Calculated properties

In3SbO7 (Pnma, #62), no spin by HSE -> theoretical band gap E_g 2.58 eV
aluminum titanium oxide AlTi2O5 (Cmcm, #63) by HSE -> theoretical band gap E_g 0.40 eV
Li2In2SiS6 (Cc, #9) by DD-r2SCANH with spin-orbit coupling -> theoretical band gap E_g 3.94 eV [lab value: band gap = 3.61 eV (powder)]
sodium palladium fluoride Na2PdF5 (C2/m, #12) by HSE -> theoretical band gap E_g 2.97 eV
barium strontium iridium oxide Ba8Sr23IrO32 (Pmmm, #47) by PBE0 -> theoretical band gap E_g 2.52 eV
Cu24MnSn3W4S32 (I-42m, #121) by HSE -> theoretical band gap E_g 0.23 eV
Na2GeTeO6 (R3, #146) by HSE -> theoretical band gap E_g 4.94 eV
Sc2Rh3In intermetallic (P-3m1, #164) by r²SCAN -> theoretical band gap E_g 0.00 eV